monoclinic Ta2MnO6 (space group C2/m, No. 12)
functional: r²SCAN50
largest spin moment on one atom: 4.682 μB

MnGe2I6 (space group C2/m)
functional: mBJ
largest spin moment on one atom: 4.342 μB

triclinic VNbMnO6 (space group P1, No. 1)
functional: hybrid DFT (HSE06)
largest spin moment on one atom: 4.334 μB

Sr2CrNbO6 (space group C2/m), at 2 GPa
functional: DFT (r2SCAN)
remark: not the ground state
largest spin moment on one atom: 2.473 μB

monoclinic Mn2Pb2S3Te (space group Pm, No. 6)
functional: r²SCAN+rVV10
remark: not the ground state
largest spin moment on one atom: 4.371 μB

trigonal MnCd2I6 (space group P-31m, No. 162)
functional: DFT (r2SCAN)
largest spin moment on one atom: 4.473 μB

CoIrF6 (space group R-3), at 3 GPa
functional: hybrid DFT (HSE06)
largest spin moment on one atom: 2.740 μB

tetragonal SnMnSr2O6 (space group I4/m, No. 87), -1.2% biaxial strain parallel to (001)
functional: DFT (r2SCAN)
largest spin moment on one atom: 2.607 μB
energy relative to the unstrained cell: 3.551 meV/atom
mean in-plane stress, positive in tension: -3.991 GPa

trigonal IrBaAsO6 (space group P312, No. 149)
functional: hybrid DFT (HSE06)
largest spin moment on one atom: 1.008 μB

rhombohedral ReCaF6 (space group R-3m, No. 166), in the SrReF6 lattice
functional: DFT-PBEsol
largest spin moment on one atom: 1.735 μB

wurtzite-stannite Cu2MnSiS4
functional: optB86b-vdW+U
largest spin moment on one atom: 4.505 μB
expt.: ordered moment = 4.1 μB (for Mn, give or take 0.1, at 2 K, by neutron diffraction, on a powder)

trigonal GaMnInF6 (space group P312, No. 149), +1.5% biaxial strain parallel to (0001)
functional: hybrid DFT (HSE06)
largest spin moment on one atom: 4.493 μB
energy relative to the unstrained cell: 2.253 meV/atom
mean in-plane stress, positive in tension: 1.400 GPa

rhombohedral LaFeO3 (space group R-3c), +2.4% biaxial strain in the (0001) plane, other dimensions held
functional: r²SCAN+rVV10
largest spin moment on one atom: 4.084 μB
energy relative to the unstrained cell: 16.83 meV/atom
mean in-plane stress, positive in tension: 9.355 GPa
expt.: unstrained LaFeO3 (orthorhombic perovskite, Pnma): ordered moment = 4.4 μB (for Fe, neutron diffraction)

trigonal WMnBaO6 (space group P312, No. 149), -2% axial strain in the [11-20] direction
functional: hybrid DFT (HSE06)
largest spin moment on one atom: 2.748 μB
energy relative to the unstrained cell: 2.799 meV/atom
uniaxial stress, positive in tension: -3.056 GPa

cubic AlCoMn2 (space group F-43m, No. 216), +3% biaxial strain parallel to (110)
functional: N12
remark: doubtful
largest spin moment on one atom: 2.252 μB
energy relative to the unstrained cell: 23.82 meV/atom
mean in-plane stress, positive in tension: 10.89 GPa

ZnCrF6 (space group R-3), +2.4% uniaxial strain along [0001], other dimensions held
functional: DFT-PBEsol
largest spin moment on one atom: 1.713 μB
energy relative to the unstrained cell: 1.942 meV/atom
uniaxial stress, positive in tension: 2.131 GPa

orthorhombic CrCuO2 (space group Cmcm, No. 63)
functional: hybrid DFT (HSE06)
largest spin moment on one atom: 2.843 μB
expt.: CrCuO2 (R-3m): ordered moment = 2.8 μB (for Cr, give or take 0.2, the largest moment of an elliptical helix, at 5 K, by neutron diffraction, on a single crystal)

rhombohedral Cd2Mn2SSe3 (space group R3m, No. 160)
functional: TASK
remark: not the ground state
largest spin moment on one atom: 4.593 μB

trigonal Mn2TiS6 (space group P-3m1, No. 164)
functional: r²SCAN+SOC
largest spin moment on one atom: 3.181 μB
largest orbital moment on one atom, in size: 0.001 μB

monoclinic GaGdO3 (space group C2/m, No. 12)
functional: mBEEF
largest spin moment on one atom: 6.825 μB

DyYV2O8 (space group I-4m2)
functional: HISS
largest spin moment on one atom: 4.936 μB

cubic VZn2O4 (space group Fd-3m, No. 227)
functional: r²SCAN+D3(BJ)-ATM
largest spin moment on one atom: 0.878 μB

CaMnSi2O6 (space group R-3), -3% uniaxial strain along [11-20]
functional: r²SCAN+rVV10
largest spin moment on one atom: 4.394 μB
energy relative to the unstrained cell: 4.085 meV/atom
uniaxial stress, positive in tension: -3.432 GPa

FeNbO4 (space group Pnc2), on the lattice of ScNbO4
functional: DFT (r2SCAN)
largest spin moment on one atom: 4.102 μB

tetragonal CuGdOSe (space group P4/nmm, No. 129), +1.5% axial strain in the [100] direction
functional: PBEsol+SOC
largest spin moment on one atom: 6.720 μB
largest orbital moment on one atom, in size: 0.027 μB

Pr2AlNiO6 (space group R-3)
functional: hybrid DFT (HSE06)
remark: doubtful: the run may have ended in a false, metastable or unconverged electronic or spin state
largest spin moment on one atom: 1.681 μB

rhombohedral GaVF6 (space group R-3, No. 148), biaxially strained by +2.25% in the (0001) plane, cell otherwise fixed
functional: DFT (LDA)
remark: doubtful: it relaxed to a cell whose proportions differ from the given one's by over 8%
largest spin moment on one atom: 1.803 μB
energy relative to the unstrained cell: 4.267 meV/atom
mean in-plane stress, positive in tension: 2.589 GPa

monoclinic VMgBr4 (space group P2/m, No. 10)
functional: DFT (LDA)
largest spin moment on one atom: 2.527 μB

tetragonal MnLiCsTe2 (space group I-4m2, No. 119)
functional: MS-B86bl
remark: not the ground state
largest spin moment on one atom: 4.404 μB

monoclinic VCa5O6 (space group C2/m, No. 12), -2% axial strain in the [010] direction
functional: DFT (r2SCAN)
remark: not the ground state
largest spin moment on one atom: 2.399 μB
energy relative to the unstrained cell: 3.363 meV/atom
uniaxial stress, positive in tension: -4.163 GPa

MnScAlS2Se2 (space group P1)
functional: LDA+U
largest spin moment on one atom: 4.500 μB

tetragonal CoKO2 (space group P4/nmm, No. 129), +1% biaxial strain parallel to (001)
functional: r²SCAN+rVV10
remark: not the ground state
largest spin moment on one atom: 2.798 μB
energy relative to the unstrained cell: 1.749 meV/atom
mean in-plane stress, positive in tension: 1.970 GPa